We ran GFN1-xTB (tight binding) on Ge2SiC (No. 115) (P = 3 GPa) and found that its V/N is 17.4 Å³/atom. We ran r²SCAN on CaMg3O4 (No. 47) and found that its calculated density is 3.496 g/cm³, its mean nearest-neighbour distance is 2.128 Å, its a is 3.064 Å, its lattice parameter b is 4.428 Å, its cell length c is 6.197 Å and its Ca-site bond length averaged over the 6 nearest neighbours is 2.264 Å. When lithium thioantimonate (No. 215) is calculated with optB88-vdW, the V/N is 21.8 Å³/atom. We ran HSE06 on Ga2Ag2SSe3 (No. 5) (+1.6% equibiaxial strain in (001)) and found that its longest center-to-vertex distance in the Ga coordination polyhedron is 2.434 Å and its strain perpendicular to the (001) plane is -1.749 %. We ran r²SCAN on Sr2MgPbS4 (P2/m) (remark: without LO-TO splitting) and found that its highest phonon wavenumber at q = 0 (without LO–TO splitting) is 279 cm⁻¹. When Al6TiSc (No. 187) is calculated with HSE06, the formation energy per atom is -0.38 eV per atom. When AgCuHgSiSe4 (I-4) is calculated with r²SCAN, the calculated density is 6.168 g/cm³, the mean nearest-neighbour distance is 2.408 Å, the a is 5.865 Å, the cell length c is 11.21 Å and the Hg-site bond length averaged over the 4 nearest neighbours is 2.717 Å. We ran r²SCAN+D3(BJ) on O1-nickel dioxide (No. 164) (ε_[1-100] = +0.75%, uniaxial) (remark: without LO-TO splitting) and found that its highest phonon wavenumber at q = 0 (without LO–TO splitting) is 676 cm⁻¹. We ran PBEsol on BiYNa2Te3Se (No. 6) (remark: doubtful) and found that its me* is 0.19 m_e. When HgMgTe2 (No. 115) is calculated with r²SCAN, the G_VRH is 13.65 GPa, the Hill Young's modulus EH is 36.66 GPa, the maximum phonon frequency at Γ (simulation cell) is 253.9 cm⁻¹, the excess enthalpy over a mechanical mixture of F-43m HgTe and F-43m MgTe is 12.95 meV per atom, the Hill-averaged Poisson ratio is 0.342 and the polycrystalline longitudinal sound velocity is 3.145 km s⁻¹. When Mg2Cd4S3Se3 (P3m1) (+2% biaxial strain in the (0001) plane, other dimensions held) is calculated with HSE06, the calculated minimum vertical band gap is 2.002 eV. When Zn3HgSTe3 (No. 156) (+1.6% equibiaxial strain in (10-10)) is calculated with PBEsol, the V/N is 27.7 Å³/atom. When Sn3GeS2Se6 (P3m1) (+1.6% biaxial strain in the (0001) plane) is calculated with MACE-MPA-0+D3(BJ) (machine-learned potential), the strain energy Es is 4.458 meV per atom and the average of the two in-plane principal stresses (tension taken as positive) is 1.793 GPa. When B2 ZnLu (No. 221) is calculated with PBEsol, the V/N is 20.3 Å³/atom. Measurements on it find a volume of 21.27 Å³/atom (diffraction). When PtRbO6Cl (No. 149) is calculated with PBEsol (remark: doubtful), the harmonic average of the effective mass of holes over crystal directions is 5.759 m_e. When Sr4SeTe2S (No. 65) is calculated with LDA+SOC, the harmonic average of the effective mass of holes over crystal directions is 0.297 m_e, the G_VRH is 27.66 GPa, the Hill Young's modulus EH is 68.81 GPa, the maximum phonon frequency at Γ (simulation cell) is 180.5 cm⁻¹, the excess enthalpy over a mechanical mixture of Cmmm Sr4SeTe3 and Cmmm Sr4SeS3 is 58.08 meV per atom and the Hill-averaged Poisson ratio is 0.244. When PtTeI2 (P21/m) is calculated with GW (G0W0 from PBE), the calculated band gap Eg is 1.24 eV. When ZnMg2O3 (No. 139) (ε_[110] = -1.2%, uniaxial) is calculated with PBE0, the calculated minimum vertical band gap is 5.919 eV. We ran DD-PBE0 on 1T-HfS2 (P-3m1) (at 2 GPa) and found that its calculated minimum vertical band gap is 2.415 eV. When Au2LiSi (No. 225) is calculated with PBEsol, the mean density of states in a window of roughly ±0.2 eV centred on EF is 0.260 states/eV per atom, the mean magnitude of the group velocity on the Fermi surface is 9.760 10⁵ m/s, the G_VRH is 27.58 GPa, the Hill Young's modulus EH is 76.38 GPa, the elastic tensor component C11 is 124.1 GPa and the elastic tensor component C12 is 103.7 GPa. When PdRb2O2 (No. 71) is calculated with PBEsol, the V/N is 17.5 Å³/atom. When Zr2TiS3Se3 (No. 156) is calculated with rVV10 (remark: without LO-TO splitting), the highest phonon wavenumber at q = 0 (without LO–TO splitting) is 321 cm⁻¹. When VCsBr6 (No. 12) is calculated with rev-vdW-DF2, the V/N is 34.8 Å³/atom. When BiInS3 (No. 62) is calculated with r²SCAN+D3(BJ)-ATM, the formation energy per atom is -0.69 eV per atom. When CuMnCo2Sc2Ge4 (No. 21) is calculated with PBEsol, the total magnetic moment per atom is 0.24 μB/atom. We ran PBEsol on MgCdGe2P3As (P1) (+3% uniaxial strain along [010]) (remark: doubtful) and found that its ε∞ (isotropic average) is 12.05 and its n_avg (long-wavelength limit, mean over directions) is 3.471. We ran MS2 on coloradoite (mercury telluride) and found that its V/N is 34.3 Å³/atom. Experiment gives HgTe (F-43m) a volume of 33.70 Å³/atom (diffraction). We ran LDA on magnesium indium telluride (No. 87) and found that its formation energy per atom is -0.36 eV per atom. When GaAl2BAs4 (Pmm2) is calculated with r²SCAN, the calculated density is 4.420 g/cm³, the mean nearest-neighbour distance is 2.279 Å, the a is 3.835 Å, the lattice parameter b is 7.720 Å, the cell length c is 5.511 Å and the As-site bond distance averaged over the first neighbor shell is 2.325 Å. We ran PBEsol on SnGe5 (No. 156) (P = 4.5 GPa) and found that its V/N is 23.3 Å³/atom. When Sr4AgAs (P2/m) is calculated with HSE06+D3(BJ), the lowest zone-center optical phonon frequency (negative if imaginary) is 39.38 cm⁻¹. When AlInP2 (No. 160) is calculated with r²SCAN+D4, the calculated band gap Eg is 1.58 eV. Measurements on Al0.5In0.5P (alloy, F-43m) find a smallest direct gap of 2.69 eV (film, 5 K).